| compound | symmetry | system | method | remark | result | experimental value |
|---|---|---|---|---|---|---|
| Ba₂PrSbO₆ | Fm3̄m, cubic | +0.8% (110) biaxial strain | PBEsol | doubtful: the average over energy may be far from the value at the Fermi level itself, and can even change the other way | mean density of states in a window of roughly ±0.2 eV centred on EF 0.574 states/eV per atom | - |
| In4Al2N3Sb3 | P3m1 | - | PBE | - | calculated E_gap 0.00 eV | - |
| calcium fluoride | Fm3̄m, cubic | - | PBE | - | bulk modulus B 78 GPa | bulk modulus = 84.5 GPa (fluorite, 298 K, adiabatic, from single-crystal elastic constants, pulse ultrasonic) |
| Mn₂AuNiSb₂ | P6̄2m, hexagonal | - | PBEsol | - | crystallographic density Dx 9.453 g/cm³; nearest-neighbor distance averaged over all atoms 2.633 Å; cell length a 6.872 Å; c lattice constant 7.848 Å; mean distance between the gold site and the 12 closest atoms 2.998 Å | - |
| SnHgS₂ | Pm, monoclinic | - | rVV10 | without LO-TO splitting | maximum zone-center phonon frequency (no LO-TO splitting) 190 cm^-1 | - |
| GeSi₃O₈ | C2, monoclinic | -1% (001) biaxial strain | r2SCAN | - | cell length a 6.997 Å; unit-cell edge length b 6.989 Å; c lattice constant 6.923 Å; crystallographic density Dx 2.795 g/cm³; nearest-neighbor distance averaged over all atoms 1.626 Å; min. Ge–1NN distance 1.738 Å | - |
| rock-salt aluminum nitride | - | -3% (110) biaxial strain | PBE | - | energy relative to the unstrained structure 33.74 meV per atom; half-trace of the in-plane stress tensor (compression negative) -22.20 GPa | - |
| TlBiI4 | Cmmm | - | PBE | - | calculated E_gap 0.83 eV | - |
| demicheleite-(Cl) (bismuth sulfochloride) | - | uniaxially strained by -4.5% along [010], zero transverse strain | PBE+D3(BJ) | - | direction-averaged hole mass mh (harmonic mean) 0.613 m0; energy relative to the unstrained structure 12.85 meV per atom; uniaxial stress σ (positive in tension) -3.437 GPa | - |
| AuCuFe2Sb2 | P-4m2 | - | PBE | - | formation enthalpy 0.19 eV per atom | - |
| Ru₂SnSeS₂ | Pc, monoclinic | +1% (010) biaxial strain | PBE | - | energy relative to the unstrained structure 2.413 meV per atom; half-trace of the in-plane stress tensor (compression negative) 2.229 GPa | - |
| InGa₃N₄ | P4̄m2, tetragonal | - | HSE06@PBE | - | calculated minimum vertical band gap 2.031 eV | InGa3N4 (alloy, P63mc): band gap = 2.55 eV (film, 105 nm, 295 K, optical transmission) |
| germanium diselenide | - | two-dimensional (2D) nanosheet, under an in-plane biaxial strain of +3.2% | r2SCAN | - | E_vac − E_VBM 6.27 eV | - |
| ferroelectric lithium tantalate | - | -2.4% (112̄0) biaxial strain | HSE06@PBE | - | calculated minimum vertical band gap 5.898 eV | unstrained LiTaO3 (R3c): smallest direct gap = 4.9 eV (298 K) |
| SnGeSiS₆ | Cc, monoclinic | -1% (001) biaxial strain | r2SCAN | doubtful | direction-averaged hole mass mh (harmonic mean) 1.282 m0 | - |
| Ga₃AlAs₄ | Cm, monoclinic | - | HSE06@PBE | - | calculated minimum vertical band gap 1.539 eV | Ga0.75Al0.25As (alloy, F-43m): band gap = 1.81 eV (film, 300 K, direct, reflectivity) |